DFT results

| formula | space group | case | theory | remark | result | experiment |
|---|---|---|---|---|---|---|
| TiAl7 | Fm-3m | +2% biaxial strain in the (001) plane | EAM (force field) | - | E<sub>strain</sub> 5.104 meV per atom; average in-plane stress (σ<sub>xx</sub> + σ<sub>yy</sub>)/2 (tensile > 0) 2.342 GPa | - |
| HgSe<sub>4</sub>Te<sub>2</sub>Zn<sub>5</sub> | #157 | - | r2SCAN+D3(BJ) | doubtful: it includes the strain energy of another functional's geometry | heat of formation -0.6 eV atom⁻¹ | - |
| CdGaGeInN<sub>4</sub> | #82 | - | DFT-LDA | - | calculated band gap E<sub>g</sub> 0.7 eV | - |
| carbon dioxide (CO<sub>2</sub>) | #64 | - | r2SCAN+rVV10 | - | calculated band gap E<sub>g</sub> 7.2 eV | - |
| HgCd3S3Te | R3m | - | DFT-LDA | doubtful: it includes the strain energy of another functional's geometry | heat of formation -0.5 eV atom⁻¹ | - |
| CoGaNi<sub>2</sub> | #123 | - | MACE-MPA-0 (machine-learned potential) | - | average volume per atom 12 Å³/atom | - |
| TiMnO4 | P21/c | - | GGA-PBEsol | - | magnetic moment 0.0 μ_B/atom | - |
| C<sub>2</sub>LiS<sub>2</sub> | #12 | - | MACE-MPA-0 (machine-learned potential) | doubtful: it relaxed to a cell whose proportions differ from the given one's by over 8% | heat of formation -0.2 eV atom⁻¹ | - |
| FeIn<sub>5</sub>Y | #123 | - | r²SCAN | not the ground state | heat of formation -0.3 eV atom⁻¹ | - |
| Mo<sub>5</sub>Nb<sub>2</sub> | #12 | (001)-plane biaxial strain: -3% | HSE | - | average volume per atom 15 Å³/atom | - |
| InPPd<sub>2</sub>Zr<sub>2</sub> | #122 | - | GGA-PBEsol | - | average volume per atom 19 Å³/atom | - |
| Ni<sub>2</sub>PtSi<sub>4</sub>Ti | #6 | ε_[001] = -3%, uniaxial | WC | - | mean density of states in a window of roughly ±0.2 eV centred on E<sub>F</sub> 0.568 states/eV per atom; E<sub>strain</sub> 4.332 meV per atom; uniaxial stress (tension positive) -3.374 GPa | - |
| molybdic anhydride (MoO<sub>3</sub>) | #63 | (100)-plane biaxial strain: -1.6% | HSE | - | calculated band gap E<sub>g</sub> 1.1 eV | unstrained MoO3 (orthorhombic alpha-MoO3, Pnma): band gap = 3.2 eV |
| tetrabromomethane (CBr<sub>4</sub>) | #121 | at 1 gigapascals | HISS+SOC | doubtful | directional harmonic mean hole mass ⟨1/m<sub>h</sub>*⟩⁻¹ 1.438 mₑ | - |
| AgBiTe | #15 | - | GGA-PBEsol | - | arithmetic mean of the Voigt and Reuss shear moduli 15.88 GPa; isotropic Young's modulus in the Voigt–Reuss–Hill (VRH) scheme 41.29 GPa; Voigt-Reuss-Hill Poisson ratio ν<sub>VRH</sub> 0.300; polycrystalline longitudinal sound velocity 2.505 km s⁻¹; transverse sound velocity v<sub>t</sub> of the polycrystalline aggregate 1.339 km s⁻¹; Θ<sub>D</sub> (elastic) 147.1 K | - |
| Mn2Al | I4/mmm | +0.5% biaxial strain in the (110) plane | HSE | - | calculated band gap E<sub>g</sub> 0.0 eV | - |
| C<sub>22</sub>H<sub>18</sub>N<sub>4</sub>O<sub>6</sub>S<sub>2</sub> | #14 | - | HSE06+D3 | - | calculated band gap E<sub>g</sub> 2.1 eV | - |
| DyInSe<sub>2</sub> | #166 | - | HSE | doubtful: the run may have ended in a false, metastable or unconverged electronic or spin state | magnetic moment 1.2 μ_B/atom | - |
| Fe<sub>8</sub>Ge<sub>4</sub>Li<sub>3</sub>Zn | #139 | - | GGA-PBEsol | - | magnetic moment 0.9 μ_B/atom | - |
| MnP-type molybdenum monoarsenide | - | (001)-plane biaxial strain: +2% | r²SCAN | - | mean density of states in a window of roughly ±0.2 eV centred on E<sub>F</sub> 0.564 states/eV per atom; E<sub>strain</sub> 9.123 meV per atom; average in-plane stress (σ<sub>xx</sub> + σ<sub>yy</sub>)/2 (tensile > 0) 4.263 GPa | - |
| bronze-phase titanium(IV) oxide | - | ε_[100] = -1%, uniaxial | GFN1-xTB (tight binding) | - | E<sub>strain</sub> 0.562 meV per atom; uniaxial stress (tension positive) -1.733 GPa | - |
| BMg<sub>2</sub>N<sub>3</sub>Zn | #194 | (0001)-plane biaxial strain: -2.25% | r²SCAN | - | calculated direct gap E<sub>g</sub>,dir 1.326 eV | - |
| C<sub>13</sub>H<sub>11</sub>Br<sub>2</sub>N<sub>2</sub>Sb | #8 | (001)-plane biaxial strain: -1% | GGA-PBEsol | doubtful: the cell may not be fully relaxed | effective mass of electrons 3.28 mₑ | - |
| CuGaO<sub>6</sub>Si<sub>2</sub> | #146 | - | TASK | doubtful | directional harmonic mean hole mass ⟨1/m<sub>h</sub>*⟩⁻¹ 4.971 mₑ | - |
| AlFe<sub>14</sub>Ge | #65 | - | GGA-PBEsol | without LO-TO splitting | maximum zone-center phonon frequency (no LO-TO splitting) 406 cm⁻¹ | - |
| Cs2Rh2NiS4 | Cmme | - | GGA-PBEsol | doubtful: the gap is so narrow that the bands may be inverted | effective mass of electrons 3.84 mₑ | - |
| Fe<sub>2</sub>Sn<sub>3</sub>V | #65 | - | GGA-PBEsol | - | mean density of states in a window of roughly ±0.2 eV centred on E<sub>F</sub> 0.862 states/eV per atom; spin polarisation in the vicinity of the Fermi level 30.77 %; largest local spin magnetic moment μ<sub>spin</sub> 1.825 μ_B | - |
| Al<sub>5</sub>GePd<sub>3</sub>Ru<sub>3</sub> | #35 | - | r²SCAN | - | heat of formation -0.8 eV atom⁻¹ | - |
| ordered Pd<sub>4</sub>Te<sub>0.5</sub>S<sub>0.5</sub> | #81 | shear strain of +3% between the [110] and [001] directions | r2SCAN+SOC | - | mean density of states in a window of roughly ±0.2 eV centred on E<sub>F</sub> 0.460 states/eV per atom | - |
| AuNi<sub>2</sub>Pd<sub>9</sub> | #123 | at 12 gigapascals | r²SCAN | - | magnetic moment 0.4 μ_B/atom | - |
| BrITeZr | #160 | - | DFT-LDA | - | average volume per atom 30 Å³/atom | - |
| orthorhombic AgCNS | - | (001)-plane biaxial strain: +2% | r²SCAN | - | longest S bond length in the first coordination shell 1.646 Å; out-of-plane strain ε<sub>⊥</sub> for the (001) orientation -2.862 % | - |